Calculated properties

DFT-PBE run on rhombohedral Al2CS in R3m (remark: without LO-TO splitting) finished: highest phonon wavenumber at q = 0 (without LO–TO splitting) = 719 cm-1
PBE+U run on orthorhombic gadolinium copper phosphide (Gd2Cu3P4) in Ibam finished: a-axis length = 9.865 angstrom, lattice parameter b = 11.09 angstrom, lattice constant c = 5.518 angstrom
rev-vdW-DF2 run on orthorhombic tungsten rhenium oxide (WRe3O12) in Pmm2 finished: atomic volume = 12.5 Å³/atom
PBE+D3(BJ) run on monoclinic InSe in C2/m, +2.25% biaxial strain in the (010) plane, other dimensions held finished: ⟨dNN⟩ = 2.722 angstrom, distance from indium to the closest atom in its first coordination shell = 2.722 angstrom, d_max from In to its first coordination shell = 2.860 angstrom
DFT-PBE run on rhombohedral InAuSTe in R3m, P = 4.5 GPa finished: atomic volume = 26.8 Å³/atom
MACE-MPA-0 (machine-learned potential) run on tetragonal rhenium molybdenum oxide (ReMoO6) in P4/mmm, +2% uniaxial deformation along [100] finished: atomic volume = 14.2 Å³/atom
CHGNet 0.3.0 (machine-learned potential) run on monoclinic scandium indium aluminum nitride (Sc2In2AlN5) in C2/m, +0.75% uniaxial deformation along [010] finished: total energy per atom referenced to zero strain = 0.369 meV atom⁻¹, uniaxial normal stress (compression negative) = 1.270 GPa
WC run on zinc aluminate, 2D slab finished: N(E) within ~0.2 eV of EF = 0.114 states/eV per atom
rigid-ion Morse (force field) run on rhombohedral scandium aluminum oxide (ScAl3O6) in R3 finished: atomic volume = 9.2 Å³/atom
DFT (LDA) run on trigonal AlBNAs in P3m1, in the AlBNP lattice (remark: doubtful) finished: avg. Fermi velocity vF = 10.30 10⁵ m/s
r2SCAN0 run on rhombohedral Cu3TeS3Cl in R3m finished: calculated minimum direct band gap = 2.767 eV
DFT-PBE run on La2CoZrO6 in Fm-3m (remark: not the ground state) finished: max. atomic spin moment ms = 2.453 μ_B
DFT-PBE run on rutile zinc(II) fluoride, -1.5% uniaxial deformation along [001] finished: atomic volume = 12.1 Å³/atom; vs experiment: unstrained ZnF2 (P42/mnm): volume = 11.56 Å³/atom (diffraction)
SCAN run on rock-salt YN in Fm-3m, +1.6% biaxial strain in the (001) plane, other dimensions held finished: total energy per atom referenced to zero strain = 10.55 meV atom⁻¹, average in-plane stress (σxx + σyy)/2 (tensile > 0) = 6.181 GPa
DFT (LDA) run on orthorhombic SnSi3O8 in Immm finished: mh* (harmonic average over directions) = 1.370 m0
TPSS run on AlInGa2S6 in R3, +1.2% biaxial strain in the (0001) plane finished: calculated minimum direct band gap = 1.319 eV
GFN1-xTB (tight binding) run on face-centered cubic iridium, P = 8 GPa finished: atomic volume = 14.7 Å³/atom; vs experiment: Ir (Fm-3m) at ambient pressure: volume = 14.15 Å³/atom (diffraction)
DFT-PBEsol run on rhombohedral cadmium chromium sulfide (CdCrS2) in R3m finished: ΔEf = -0.38 eV/atom
rev-vdW-DF2 run on cubic Li-Pd-Cd compound LiPdCd2 in Fm-3m, P = 5 GPa finished: atomic volume = 16.3 Å³/atom
DFT-r2SCAN run on monoclinic tantalum niobium nitride (TaNbN) in Cm, +0.8% uniaxial deformation along [100] finished: a-axis length = 5.342 angstrom, lattice parameter b = 9.162 angstrom, lattice constant c = 4.943 angstrom, mass per unit volume = 11.85 g/cm^3, ⟨dNN⟩ = 2.154 angstrom, distance from tantalum to the closest atom in its first coordination shell = 2.144 angstrom
DFT-r2SCAN run on BiSnSbTe4, 2D slab finished: lowest zone-centre optic mode frequency (negative when imaginary) = 27.77 cm-1
SCAN run on orthorhombic zirconium titanium sulfide (Zr3TiS8) in Pmm2 finished: calculated minimum direct band gap = 1.389 eV
HSE06@PBE run on rhombohedral sodium lithium niobium oxide (NaLiNb2O6) in R3, P = 2 GPa finished: calculated band-gap energy = 5.10 eV
DFT (LDA) run on ZnGa2O4 in Fd-3m, on the lattice of ZnAl2O4 finished: calculated band-gap energy = 3.38 eV